Simulation summary

crystal & space group & case & method & result & experiment \\
\hline
Ni8Zn3Si13 & No. 148 & - & r²SCAN & volume 13 Å3/atom & - \\
Bi3Al5O12 & Ia-3d & - & HSE06 & computed minimum direct band gap 4.59 eV; computed Eg (with SOC) 3.81 eV & - \\
TiPt2Zn & No. 123 & - & r²SCAN & computed bandgap 0.0 eV & - \\
TaSiAs & No. 129 & - & r2SCAN+rVV10 & volume 16 Å3/atom & volume = 16.03 Å³/atom (diffraction) \\
Pt6Ag2Sn8H & No. 38 & spin polarization neglected & r²SCAN & volume 20 Å3/atom & - \\
cubic Laves phase SrIr2 & - & - & r²SCAN & volume 19 Å3/atom & - \\
LaSiO3F & No. 190 & - & r²SCAN & ρ 4.92 g cm⁻³; energy relative to the most stable decomposition products 26 meV atom⁻¹; energy of cohesion 6.62 eV/atom & - \\
Ni3Ga2Ge & P-6m2 & - & r²SCAN & shear modulus of elasticity 76 GPa; Young's modulus (Y) 195 GPa & - \\
Ho5Ru2Te2 & No. 64 & - & r2SCAN+rVV10 & heat of formation -0.9 eV/atom & - \\
CuAsF6 & R-3 & - & r²SCAN & shear modulus of elasticity 11 GPa; Young's modulus (Y) 26 GPa & - \\
CsK3Lu4Hf4O16 & No. 2 & - & r²SCAN & ρ 6.29 g cm⁻³; energy of cohesion 6.57 eV/atom & - \\
NbSe2S2 & No. 12 & - & HSE06 & computed minimum direct band gap 1.70 eV & - \\
Cu16AuIn8Al7S32 & No. 81 & - & r2SCANh & heat of formation -0.8 eV/atom & - \\
Al2Si34C35O & Pm & - & r²SCAN & computed bandgap 2.1 eV & - \\
Pd7B4 & P21/c & - & r²SCAN & heat of formation -0.2 eV/atom & - \\
Ba3ZnO4 & No. 220 & - & r²SCAN & compression modulus 58 GPa & - \\